DFT results

DFT-r2SCAN gives MnRhCoSi (F$\bar{4}$3m) a transverse speed of sound in a polycrystal of 3.391 km/s and an elastic Debye temperature of 490.9 K.
DFT-PBEsol predicts that RbNaMoF$_{6}$ (P312) has a shear modulus (Hill average) of 8.61 GPa, a Young's modulus (Hill average) of 22.79 GPa, an elastic constant C11 of 36.89 GPa, an elastic constant C12 of 20.93 GPa, an elastic constant C13 of 15.12 GPa and an elastic constant C33 of 24.06 GPa.
Experiment gives CdS (F-43m) a volume of 24.81 Å³/atom (diffraction). DFT-r2SCAN predicts that CdS (P3$_{1}$21) (remark: doubtful) has a volume of 22.4 Å³ per atom.
DFT-r2SCAN predicts that CrGa (P2$_{1}$) has a theoretical band gap of 0.00 eV.